ordered Zr0.5Ti0.5O2 (P21212, orthorhombic)
functional: GGA-PBEsol
calculated band gap: 2.64 eV
experiment: Zr0.5Ti0.5O2 (alloy, Pbcn): band gap = 3.65 eV (diffuse reflectance at room temperature)

monoclinic indium monoselenide, 2D form, 4-layer-thick film
functional: PBE+D3(BJ)
cleavage energy: 0.53 J/m2

(110)-oriented CsCl-type LaZn surface, 5.3 Å slab
functional: PBE+D4
work function: 2.84 eV

(010)-oriented orthorhombic vanadium pentoxide surface (Pmmn, orthorhombic), 11.5 Å slab
functional: GGA-PBEsol
surface energy: 0.70 J/m2

Ta3N5 (Cmcm), (001) surface, 5.2 Å film
functional: PBE0@PBE
ionization energy: 6.22 eV
experiment: Ta3N5 (orthorhombic, Cmcm): ionisation energy = 6.2 eV (nanostructure, UPS)

(11-20)-oriented BeZn2S2Se surface (P3m1, trigonal), 5.6 Å slab
functional: HSE06@PBE
electron affinity: 3.46 eV

ordered CsPbI2.5Br0.5 (I4/mmm, tetragonal)
functional: PBE+D3(BJ)
hole mass (harmonic mean over directions): 0.145 m_e

ordered SnSe0.5S1.5, 2D form
functional: r²SCAN
electron affinity: 5.32 eV

ordered In0.75Ga0.25Se0.5S0.5 (P3m1, trigonal)
functional: PET-OMat-S+D3(BJ) (machine-learned potential)
formation energy: -0.55 eV/atom

IrCoNiAl3 (P4mm, tetragonal), neutral Ni vacancy defect, calculated in a cell of 24 atoms
functional: r²SCAN
density of states within about 0.4 eV of the Fermi level: 0.305 states/eV per atom
spin polarisation near the Fermi level: 17.25 %
net spin moment of the cell: 2.1 μB
largest spin moment on one atom: 0.790 μB

LuF3 (P-3m1), (10-10) surface, 6.7 Å film
functional: GGA-PBE
ionization energy: 8.91 eV

Y2SSe2 (P-6m2, hexagonal)
functional: MACE-MPA-0 (machine-learned potential)
remark: without LO-TO splitting
highest zone-center phonon frequency: 365 cm-1

CoNiCu (P3m1), (11-20) surface, 6.3 Å film
functional: GGA-PBE
work function: 4.43 eV

AgAl5 (P2/m, monoclinic)
functional: DFT-LDA
density of states within about 0.2 eV of the Fermi level: 0.362 states/eV per atom

Al8C4SO3 (R3m, rhombohedral)
functional: PBE+D2
remark: doubtful: it includes the strain energy of another functional's geometry
formation energy: -0.94 eV/atom

Hf4TaC5 (I4/m), neutral Ta-on-Hf antisite, 30-atom cell
functional: r²SCAN
density of states within about 0.4 eV of the Fermi level: 0.183 states/eV per atom